[GGA-PBEsol] AsAu₂Ba₂Sn (space group P-6m2, hexagonal), point defect Ge_As, 1 of 4 replaced: substitution energy = 0.85 eV
[GGA-PBEsol] IrY₈Zn₂ (space group C2/m, monoclinic): volume = 25.5 Å³/atom
[GGA-PBEsol] Co4RhNiAl6 (space group Imm2): mean distance from Co to its 8 nearest neighbours = 2.471 Å
[HSE] O₆SrV₂ (space group C2/m, monoclinic), point defect K_Sr, 1 of 6 replaced (remark: doubtful: it includes the strain energy of another functional's geometry): substitution energy = 5.61 eV
[r²SCAN] (010) Ge₃Se₄ surface (space group C2/m, monoclinic), 5.6 Å thin film: calculated smallest direct gap = 0.305 eV
[HSE12s+SOC] GaPt₂Sc₂, (100)-oriented slab, thickness ≈ 8 Å, indices referred to the ordered cell, Sn substituted for the outermost Ga: density of states within about 0.2 eV of the Fermi level = 0.419 states/eV per atom
[GGA-PBEsol] (100) RhSi₂Ti₂ surface (space group P4/mbm, tetragonal), 9.1 Å thin film: work function = 4.21 eV
[r2SCAN+rVV10] Nb₆TaTi (space group Amm2, orthorhombic), point defect Zr_Nb (site 2 of 4), 1 of 24 replaced: substitution energy = 0.42 eV
[HISS] (11-20) CSbTi₂ surface (space group R-3m, rhombohedral), 4.8 Å thin film: work function = 4.18 eV
[HSEsol] Bi₂GaSbTe₆ (space group Pm, monoclinic), nanosheet, thickness 1 layer: calculated smallest direct gap = 0.968 eV
[optB88-vdW] Ti2C (space group Fd-3m), La substituting for Ti, 1 in 32: density of states within about 0.4 eV of the Fermi level = 0.604 states/eV per atom
[HSE] (10-10) CaGe₃V surface (space group P6₃/mmc, hexagonal), 10.6 Å thin film: calculated band gap = 0.00 eV
[r²SCAN] CdHg2Zn3Te6 (space group Pm), neutral Cd-on-Te antisite (site 1 of 6), 24-atom cell, from the pure elements: formation energy = 2.13 eV
[GGA-PBEsol] ordered Zr₃In₀.₂₅Al₀.₇₅ (space group P4/mmm, tetragonal), point defect Alᵢ⁰, pure-element reservoirs, 32-atom supercell: formation energy = 3.28 eV
[r²SCAN] Co3Si2Ge (space group P-3m1) (remark: doubtful: the cell and its end members may not have kept one structure): energy of mixing from CoSi and CoGe in the Pm-3m structure = 29.29 meV/atom
[r²SCAN] (101) Ni₄W surface (space group I4/m, tetragonal), 11.9 Å thin film: work function = 4.76 eV
[r2SCAN+D3(BJ)] AsO₂ (space group Pnma, orthorhombic), nanosheet, 2 ML: ionization energy = 9.02 eV
[MACE-MPA-0 (machine-learned potential)] CuSr (space group Pnma, orthorhombic), point defect La_Sr (7-fold site), 1 of 16 replaced: substitution energy = 0.00 eV
[r²SCAN] Al₄IrPt₃Sr₂ (space group P-4m2, tetragonal), point defect v_Pt⁰ (4-fold site), simulation box of 30 atoms: density of states within about 0.4 eV of the Fermi level = 0.435 states/eV per atom
[PBEsol+DMFT] S₃V₂ (space group P-1, triclinic), point defect Br_S (site 2 of 3), 1 of 18 replaced: largest lasting moment of a d shell in the paramagnet = 2.137 μB, largest instantaneous moment of a d shell = 2.529 μB
[r²SCAN] HfScTi₅Zr (space group Amm2, orthorhombic): mean distance from Ti to its 12 nearest neighbours = 3.012 Å
[r²SCAN] Ba₂GaSn₆ (space group Fm-3m, cubic): formation energy = -0.35 eV/atom
[r²SCAN] Ca₂P₃Pd₂Pt₂ (space group I-4m2, tetragonal), point defect v_P⁰ (5-fold site), pure-element reservoirs, 36-atom supercell: formation energy = 2.66 eV
[r2SCAN+rVV10] 1T-PdSe₂: density of states within about 0.4 eV of the Fermi level = 0.371 states/eV per atom
[HSE] (110) BRh₂Zn surface (space group Cmcm, orthorhombic), 13.9 Å thin film: density of states within about 0.2 eV of the Fermi level = 0.255 states/eV per atom
[sX-LDA] (010) α-PbO2-type F₂Mg surface, 11.1 Å thin film: calculated smallest direct gap = 8.841 eV; vs expt.: bulk F2Mg (P42/mnm): band gap 12.4 eV (reflectance)
[r²SCAN] BaHgSnS4 (space group Ama2), neutral Sn-on-Hg antisite, 28-atom cell, from the pure elements: formation energy = 0.07 eV
[r²SCAN] ordered Sn₀.₂Ge₀.₈ (space group I4₁/a, tetragonal), point defect In_Sn, 1 of 6 replaced: density of states within about 0.4 eV of the Fermi level = 0.148 states/eV per atom
[MACE-MPA-0 (machine-learned potential)] TiCu9 (space group C2/m): shear modulus (Hill average) = 45.14 GPa, Young's modulus (Hill average) = 121.8 GPa, highest zone-centre vibration of the computed cell = 248.7 cm⁻¹, Poisson's ratio (Hill average) = 0.349, longitudinal speed of sound in a polycrystal = 4.852 km/s, transverse speed of sound in a polycrystal = 2.338 km/s
[r²SCAN] (110) In₃LaY₂ surface (space group P4/mmm, tetragonal), 10.6 Å thin film: surface energy = 0.90 J/m2
[DFT-LDA] CuRuBr6 (space group C2/m), sheet, 2 layers: density of states within about 0.2 eV of the Fermi level = 0.962 states/eV per atom, spin polarisation near the Fermi level = -18.87 %, largest spin moment on one atom = 0.973 μB
[PET-OMat-S (machine-learned potential)] ordered Zr₀.₅Ti₁.₅CuAu₃ (space group I4mm, tetragonal): shear modulus (Hill average) = 41.57 GPa, Young's modulus (Hill average) = 113.7 GPa, highest zone-centre vibration of the computed cell = 238.2 cm⁻¹, energy of mixing from Zr2CuAu3 and Ti2CuAu3 in the P4mm structure = 10.99 meV/atom, Poisson's ratio (Hill average) = 0.367, longitudinal speed of sound in a polycrystal = 3.948 km/s